## MgLa4Cu (P4/mmm), (101) surface, 10.6 Å film
r²SCAN results
DOS within ~0.2 eV of E$_F$: 1.155 states/eV per atom

## rhodium iridium telluride RhIr$_2$Te$_6$ (C2/m), (100) slab, 10.0 Å thick
HSE06 results
DOS within ~0.2 eV of E$_F$: 0.401 states/eV per atom

## NbMoSn$_4$ intermetallic (I4/mcm), Sb$_{Sn}$ center, 1 out of 16
optB88-vdW results
remark: doubtful: it includes the strain energy of another functional's geometry
energy of substitution: -0.10 eV

## In2SeS (P63mc), sheet, 4 layers
HISS results
calculated lowest direct band-gap energy E$_{dir}$: 2.023 eV

## Zr3Sn (Pmmn)
PET-OMAD-S (machine-learned potential) results
volume per atom: 21.6 Å³/atom
experimental value: Zr3Sn (Pm-3n): volume 22.31 Å³/atom (diffraction)

## La$_5$PAs$_4$ (Immm), (010) slab, 12.2 Å thick
PBEsol results
surface formation energy: 0.66 J/m^2

## CuAl$_7$ intermetallic (Cm)
rMS-RPBEl results
DOS within ~0.4 eV of E$_F$: 0.344 states/eV per atom

## hafnium zirconium titanium nitride Hf$_6$ZrTiN$_2$ (Fm$\bar{3}$m)
HSE06 results
incompressibility: 150 GPa

## potassium silver carbide KAgC$_2$ (P4/mmm)
N12-SX results
calculated VBM–CBM gap: 3.21 eV

## Mn$_3$Co$_2$Pt$_2$Ni$_5$ intermetallic (Pm), neutral Va$_{Mn}$ center (next to 2 Co, 9 Ni and 1 Pt), 24-atom host supercell
r²SCAN results
DOS within ~0.4 eV of E$_F$: 0.707 states/eV per atom
spin polarisation near the Fermi level: -47.53 %
net spin magnetic moment per cell: 34.89 μ_B
largest single-site spin moment (m$_{max}$): 3.802 μ_B

## Ti$_2$Cr intermetallic (I4/mmm), (101) slab, 5.8 Å thick
r2SCAN+rVV10 results
workfunction: 3.44 eV

## lanthanum platinum germanide La$_3$Pt$_4$Ge$_2$ (C2/m), (010) slab, 8.6 Å thick
r²SCAN results
DOS within ~0.2 eV of E$_F$: 0.703 states/eV per atom

## In$_4$N$_3$P (Pm), As$_{N}$ center (site 2 of 3), 1 out of 12
BEEF-vdW results
remark: doubtful: it includes the strain energy of another functional's geometry
energy of substitution: 0.17 eV

## Ag$_4$Cu intermetallic (C2/c)
PBEsol results
DOS within ~0.2 eV of E$_F$: 0.262 states/eV per atom

## titanium tantalum germanide Ti$_2$TaGe$_6$ (C222), (001) slab, 20.2 Å thick
r²SCAN results
workfunction: 4.14 eV

## zirconium iron antimonide Zr$_{10}$FeSb$_5$ (C2), Ti$_{Zr}$ center (6-fold site), 1 out of 20
HSE12s results
DOS within ~0.4 eV of E$_F$: 0.540 states/eV per atom
largest single-site spin moment (m$_{max}$): 3.454 μ_B

## CsBH$_4$ (F$\bar{4}$3m), (001) slab, 7.2 Å thick
r2SCAN+D3(BJ) results
surface formation energy: 0.14 J/m^2

## Zr$_5$S$_2$Se$_8$ (P$\bar{1}$), Sb$_{S}$ center, 1 out of 4
HSE06+D3(BJ) results
remark: doubtful: it includes the strain energy of another functional's geometry
energy of substitution: 3.25 eV

## zinc lead selenide ZnPb$_3$Se$_4$ (Pm$\bar{3}$m)
LDA results
incompressibility: 62 GPa

## AlSBr (C2/m), neutral Va$_{S}$ center, 36-atom host supercell
r2SCAN+D3(BJ) results
calculated largest gap near E$_F$: 2.809 eV
calculated gap between the highest occupied and lowest unoccupied levels: 2.809 eV

## Cu$_2$HgSiTe$_3$S (Cm)
PET-OMAD-S (machine-learned potential) results
formation energy from the elements: -0.15 eV per atom

## tantalum tungsten molybdenum phosphide TaWMoP$_3$ (R3), neutral W$_{i}$ center, 24-atom supercell, referenced to the pure elements
PBEsol results
formation energy: 8.20 eV

## LuNi (Pnma), (010) surface, 6.0 Å film
PBEsol results
workfunction: 3.79 eV

## Ti$_3$Al intermetallic (P6$_3$/mmc), (10$\bar{1}$0) slab, 9.9 Å thick
HSE06 results
remark: doubtful
workfunction: 3.45 eV

## CaPd$_4$Zn$_2$ intermetallic (I4/mmm)
r²SCAN results
formation energy from the elements: -0.53 eV per atom

## zirconium cobalt germanide Zr$_4$Co$_7$Ge$_6$ (Im$\bar{3}$m), Pb$_{Ge}$ center, 1 out of 12
r²SCAN results
unit-cell parameter a: 7.879 Å
average distance from the impurity site to the 5 nearest atoms: 2.606 Å
relative change in volume per atom: 2.056 %

## NiAg$_2$Ir$_4$ intermetallic (Cm)
MS-PBEl results
remark: doubtful: it includes the strain energy of another functional's geometry
formation energy from the elements: 0.43 eV per atom

## Y$_2$Ga$_3$Al$_3$ intermetallic (R$\bar{3}$m), neutral Y$_{Al}$ center, 32-atom supercell, referenced to the pure elements
r²SCAN results
formation energy: 0.77 eV

## Sc$_3$Au$_2$Ga$_4$ intermetallic (C2/m), (001) slab, 14.6 Å thick
PBEsol results
DOS within ~0.2 eV of E$_F$: 0.508 states/eV per atom

## Pt$_2$CuAl intermetallic (P4/mmm), Sn$_{Al}$ center, 1 out of 8
PBEsol results
energy of substitution: 1.55 eV

## BeZnS2 (Pmc21)
mTASK results
orientationally averaged effective hole mass (harmonic average): 0.656 m_e

## δ-Al3Ni2 (P-3m1), Bi substituting for Al (6-fold site), 1 in 18
r²SCAN results
DOS within ~0.4 eV of E$_F$: 0.251 states/eV per atom